DFT results

DFT-PBE gives Ge replacing Si (site 4 of 5) in Co4NiSi10 in C2/m (1 of 30 replaced) a substitution energy of 0.6 eV. DFT-PBEsol predicts that NaLiNb2O6 in R3 has a mass per unit volume of 4.565 g/cm3, a mean nearest-neighbour (NN) spacing of 1.957 Å, a mean Li–neighbor distance (6 nearest neighbors) of 2.205 Å and a mean Na–neighbor distance (6 nearest neighbors) of 2.400 Å. DFT-PBEsol predicts that the (110) face of Heusler TiFe2Sn (film thickness 6.3 Å) has a surface energy per unit area of 2.2 J/m². DFT-PBE predicts that Bi replacing Ge (site 2 of 7) in Ge7C in P3m1 (14.3% Bi substitution) has a density of electronic states g(E) within roughly 0.4 eV on either side of the Fermi level of 0.335 states/eV per atom. r2SCAN+D3(BJ) gives InGaO3 in Cm (remark: doubtful: it includes the strain energy of another functional's geometry) an E_f of -1.9 eV/atom. PBE0@PBE gives the (010) face of sodium telluride (Na2Te) in Pnma (film thickness 7.2 Å) a CBM depth below vacuum of 2.5 eV. PET-OMat-S (machine-learned potential) predicts that the (100) face of IrNiGaBi in Pmn21 (film thickness 5.9 Å) has a surface energy per unit area of 0.9 J/m². DFT-r2SCAN gives the (110) surface of NaNO2 in Imm2 (12.1 Å film) an ionization energy of 6.0 eV. DFT-PBEsol gives ScZn3 in P63/mmc a lattice parameter a of 5.806 Å and a c-axis length of 4.315 Å. DFT-PBE gives S substituting for I (next to 2 Cd) in CdMgBr2I2 in Pmm2 (1 in 8) (remark: doubtful: the moment doesn't fit the electron count, so bands are partly filled on this k-mesh) a computed largest spacing between adjacent energy levels near the Fermi level of 2.075 eV and a computed energy separation between the highest filled and lowest empty states of 0.000 eV. DFT-r2SCAN gives MgSn2ZnO4 in Cmmm an E_f of -1.3 eV/atom. DFT-PBE predicts that Rh3Co2Al5 in C2/m has a minimum interatomic distance of 2.497 Å. In the lab, GaSe (P63/mmc) shows a volume of 24.13 Å³/atom (diffraction). PBE+D3(BJ) gives 2H β-gallium selenide an atomic volume of 25 A^3/atom. PET-MAD-S 1.6 (machine-learned potential) gives K3AuSi4 in Pmmn an atomic volume of 29 A^3/atom. As measured, Bi (R-3m) has a work function of 4.22 eV (relatively uncertain, photoemission). DFT-PBEsol predicts that the (11-20) face of rhombohedral bismuth (film thickness 11.4 Å) has an electron work function of 4.1 eV. rSCAN predicts that the (11-20) face of GaInAsBi in R3m (film thickness 8.9 Å) (remark: doubtful: it includes the strain energy of another functional's geometry) has a surface energy per unit area of 0.4 J/m². PBE+D3 gives a nanosheet of SbAsP2 in P1 (2-layer slab) (remark: doubtful) a CBM depth below vacuum of 3.7 eV. DFT-PBE predicts that Ga replacing Si (6-fold site) in IrPtSi2 in P21/m (25% Ga substitution) has a lattice parameter a of 5.558 Å, a b of 3.485 Å, a c-axis length of 6.283 Å, a mean dopant-site bond length (CN = 6) of 2.562 Å and a ΔV/V (per-atom volumes) of 1.929 %. PET-MAD-S 1.6 (machine-learned potential) gives Ga13C2 in R-3m a bulk modulus B_0 of 70 GPa. DFT-PBE gives HfZrGeSiO8 in Pm a CBM effective mass of 0.46 m0. DFT-PBEsol predicts that the (100) face of Mg3H2Cl4 in I4/mmm (film thickness 7.3 Å) has a surface energy per unit area of 0.1 J/m². DFT (LDA) gives the (100) surface of LiTaO3 in Cmcm (6.6 Å film) an ionization energy of 8.1 eV. When MgTa2O6 (P42/mnm) is measured, the band gap is 4.28 eV (absorption edge in optical transmission). HSE06@PBE predicts that MgTa2O6 in P42/mnm has a computed E_g^dir of 4.705 eV. PBE0@PBE predicts that a nanosheet of Hf2SnS3Se3 in Cm (2-layer slab) has a CBM depth below vacuum of 4.9 eV.